Crystal & Space group & System & Method & Calculated bandgap energy [eV] & measured \\
\hline
TiNbN2 (titanium niobium nitride) & P4/mmm & -2% uniaxial strain along [100] & GGA-PBE & 0.00 & - \\
Al2Se2ClBr & Pmm2 & +2.4% biaxial strain in the (001) plane & PBE0 & 2.99 & - \\
BAl2As3 & P3m1 & - & LDA & 0.39 & - \\
ScBi2AlO6 (scandium bismuth aluminum oxide) & R3 & +3% biaxial strain in the (0001) plane & GW (G0W0@PBE) & 3.75 & - \\
ZrCo6Ge3Si3 & P-6m2 & +0.8% biaxial strain in the (0001) plane & GGA-PBEsol & 0.00 & - \\
SnTe2 & Fd-3m & -3% biaxial strain in the (001) plane & PBE+D3(BJ) & 0.00 & - \\
ScAl3O6 (scandium aluminum oxide) & R3 & - & HSE03 & 6.88 & - \\
hexagonal lanthanum oxide & - & +2% uniaxial strain along [1-100], other dimensions held & PBE+D3 & 3.77 & unstrained La2O3 (P-3m1): band gap 5.5 eV (optical edge) \\